When silicon dioxide (SiO₂) (Fd-3m, cubic) (uniaxially strained by +4.5% along [111]) is calculated with PBE0@PBE, the computed band gap is 7.67 eV. In the lab, unstrained SiO2 (amorphous, fused silica) shows a band gap of 8.9 eV.
When boron phosphide (BP) (P6₃/mmc, hexagonal) ((0001) biaxial strain, ε = +0.75%) is calculated with HSE06 hybrid DFT, the computed band gap is 1.21 eV. In the lab, unstrained BP (F-43m) shows a band gap of 2.1 eV.
We ran HSE06+D3 on C₇H₆FN₃O₄S₂ (P1, triclinic) and found that its computed band gap is 4.64 eV.
We ran r2SCANh on Ba2In2O5 (Ima2) and found that its computed band gap is 2.09 eV. Experiment gives it an optical gap of 2.94 eV (at an unstated temperature, by diffuse reflectance spectroscopy, on a polycrystal).
We ran MVS on RuCoCuAl (P4mm) (+4.5% shear strain between [001] and [110]) and found that its computed band gap is 0.00 eV.
We ran DFT (PBEsol) on B1 Hf1 Zr1 (P2/m, monoclinic) ((001) biaxial strain, ε = -0.8%) and found that its computed band gap is 0.00 eV.
We ran M06-HF on aluminum tetraoxycarbide (Al₄CO₄) (Cmc2₁, orthorhombic) and found that its computed band gap is 10.21 eV.
When Pt8 Zr1 (I4/mmm, tetragonal) is calculated with HSE06 hybrid DFT, the computed band gap is 0.00 eV.